We ran GFN1-xTB (tight binding) on a free-standing 2D crystal of ordered W0.25Mo0.75S0.25Se1.75 (isotropic in-plane strain of +2%) and found that its calculated bandgap energy is 1.17 eV. We ran HSE on tungsten trisulfide [P4/ncc, #130] (at p = 6 GPa) and found that its calculated bandgap energy is 0.00 eV. When CoNiSi4 [P4/nmm, #129] (+5.4% [001]/[100] shear strain) is calculated with GGA-PBE, the calculated bandgap energy is 0.00 eV. When a free-standing 2D crystal of CaH4MgO4 (at the lattice parameters of CaH4CdO4) is calculated with HSE03, the calculated bandgap energy is 4.62 eV. We ran HSE on ZrSnGe2O8 [Cmmm] and found that its calculated bandgap energy is 3.62 eV. We ran HSE06@PBE on SnGeSiN4 [Pm, #6] (under uniaxial strain of -1% in the [100] direction) and found that its calculated bandgap energy is 3.01 eV. When YSeH [P-6m2, #187] (ε_biax = +0.5% in the (0001) plane) is calculated with GW (G0W0@LDA), the calculated bandgap energy is 2.23 eV. When ordered MnS0.5Te0.5 [Cm, #8] is calculated with LDA (remark: doubtful: the gap is so narrow that the bands may be crossed or inverted), the calculated bandgap energy is 0.08 eV. When a sheet of Al3Se2S is calculated with HSE06@PBE, the calculated bandgap energy is 2.76 eV. We ran LDA on HfZrGe2O8 [I-4m2] and found that its calculated bandgap energy is 3.99 eV. We ran r²SCAN on indium phosphide (under uniaxial strain of +1.5% in the [110] direction, other dimensions fixed) and found that its calculated bandgap energy is 0.91 eV. Experiment gives unstrained InP (cubic (-43m), F-43m) a band gap of 1.35 eV. When Cs2LiLaCl6 [P4/mmm] is calculated with r2SCAN0, the calculated bandgap energy is 5.93 eV. When Li3Cr2Zn3 [P4mm, #99] is calculated with LDA, the calculated bandgap energy is 0.00 eV. When W3ReS4Se4 [P-6m2, #187] is calculated with PBE+D3(BJ), the calculated bandgap energy is 0.00 eV. We ran GGA-PBEsol on Nb2SC MAX phase [P63/mmc] and found that its calculated bandgap energy is 0.00 eV. As measured, it has a band gap of 0 eV (a metal, no gap). We ran GLLB-SC on ordered W0.5Mo0.5Te2 [Cm, #8] (under uniaxial strain of +1.6% in the [010] direction) and found that its calculated bandgap energy is 1.27 eV. We ran optB88-vdW on PtTe [R-3m, #166] (ε_biax = -2.4% in the (10-10) plane) and found that its calculated bandgap energy is 0.00 eV. Experimentally, unstrained PtTe (R-3m) has a band gap of 0 eV (a metal, no gap). We ran HSE on ilmenite-type ZnSnO3 [R-3] (at 4.5 GPa) and found that its calculated bandgap energy is 3.44 eV. In experiments on ZnSnO3 (R-3) at ambient pressure, the optical gap is 3.7 eV (at an unstated temperature, by optical absorption). When PdIn [Pm-3m] (-2% uniaxial strain along [110]) is calculated with GGA-PBEsol, the calculated bandgap energy is 0.00 eV. Measurements on unstrained PdIn (B2, Pm-3m) find a band gap of 0 eV (a metal, no gap). When monoclinic zinc tungstate (ε_biax = +1% in the (100) plane) is calculated with GGA-PBEsol, the calculated bandgap energy is 2.75 eV. We ran GGA-PBE on VCr2 [P-3m1, #164] and found that its calculated bandgap energy is 0.00 eV. We ran PBE0@PBE on ordered Ba0.5Sr0.5HfO3 [I4/mmm, #139] and found that its calculated bandgap energy is 6.03 eV. We ran PW91+SOC on a free-standing 2D crystal of iron selenide (isotropic in-plane strain of +3%) (remark: doubtful) and found that its calculated bandgap energy is 0.00 eV. When Ga4AlPAs4 [Cm] (+1.5% biaxial strain in the (001) plane) is calculated with GGA-PBE, the calculated bandgap energy is 0.94 eV. We ran GFN1-xTB (tight binding) on GeSi2N4 [Pm] and found that its calculated bandgap energy is 3.96 eV. When VCo2NiSi2 [Pmc21, #26] (ε_biax = +1.6% in the (001) plane) is calculated with LDA, the calculated bandgap energy is 0.00 eV. We ran MS2 on a free-standing 2D crystal of InBiPBr (isotropic in-plane strain of +1%) and found that its calculated bandgap energy is 0.00 eV. We ran GGA-PBEsol on Ca2VN3 [C2/c, #15] (under biaxial strain of +2.25% in the (001) plane, other dimensions fixed) and found that its calculated bandgap energy is 1.69 eV. We ran AM05 on paraelectric cesium dihydrogen phosphate (under uniaxial strain of -3% in the [001] direction) and found that its calculated bandgap energy is 5.46 eV. We ran HSE on t-selenium (+6.75% [1-100]/[0001] shear strain) and found that its calculated bandgap energy is 0.93 eV. When unstrained Se (P3121) is measured, the band gap is 1.85 eV (300 K). We ran rev-vdW-DF2 on GeMo3C3Sn [P3m1, #156] and found that its calculated bandgap energy is 0.00 eV. We ran GGA-PBEsol on CsLaZr2Se6 [P-6m2, #187] and found that its calculated bandgap energy is 0.00 eV.